First-principles data

Q: What does PBE0@PBE give for calcite (CaCO3) (at 4 GPa)?
A: The calculated band gap is 8.07 eV.

Q: What does r²SCANh give for CaSn3Se2S2 (P4/mmm)?
A: The calculated band gap is 0.00 eV.

Q: What does DFT-LDA give for Sb2SSeTe (R3m) (-0.75% biaxial strain in the (0001) plane)?
A: The calculated band gap is 0.57 eV.

Q: What does optB88-vdW give for Zn2SnGeO6 (R3) (-2.4% biaxial strain parallel to (0001))?
A: The calculated band gap is 1.68 eV.

Q: What does GGA-PBEsol give for La2ScAlO6 (P4/mmm) (keeping the La2FeAlO6 lattice)?
A: The calculated band gap is 2.73 eV.

Task: estimate the r²SCAN result for Cu2HgTiTe4 (I-42m).
Answer: calculated band gap 0.17 eV

Q: What does GGA-PBEsol give for HfWAlC (P-6m2) (at 2 GPa)?
A: The calculated band gap is 0.00 eV.

Task: estimate the GGA-PBEsol result for InAlO3 (R32) (keeping the InGaO3 lattice).
Answer: calculated band gap 2.06 eV

Experiment gives NbTe2 (C2/m) a band gap of 0 eV (a metal, no gap).
Q: What does PBE+D3(BJ) give for NbTe2 (P63/mmc)?
A: The calculated band gap is 0.00 eV.

Q: What does vdW-DF-cx give for Na2PdAgF6 (Fm-3m)?
A: The calculated band gap is 0.00 eV.

Task: estimate the DFT-LDA result for BaTiGe (P4/nmm).
Answer: calculated band gap 0.00 eV

Q: What does HSE06@PBE give for spinel ZnIn2O4 (uniaxial strain ε = -1.2% along [001])?
A: The calculated band gap is 2.64 eV.

Task: estimate the HSEsol result for ordered In0.75Al0.25N (P3m1).
Answer: calculated band gap 1.23 eV

Task: estimate the HSE06@PBE result for Cd2ZnTe3 (I-4m2) (uniaxial strain ε = -1% along [001]).
Answer: calculated band gap 1.63 eV

In experiments on unstrained BN (hexagonal, P63/mmc), the band gap is 5.9 eV (direct).
Task: estimate the rev-vdW-DF2 result for h-BN (P63/mmc) (-3% uniaxial strain along [11-20]).
Answer: calculated band gap 3.54 eV

As measured, W0.75Mo0.25S2 (alloy, P63/mmc) has a band gap of 2.27 eV (1 layer, 300 K, scanning tunnelling spectroscopy).
Task: estimate the DFT-LDA result for ordered W0.75Mo0.25S2 (P-6m2).
Answer: calculated band gap 0.75 eV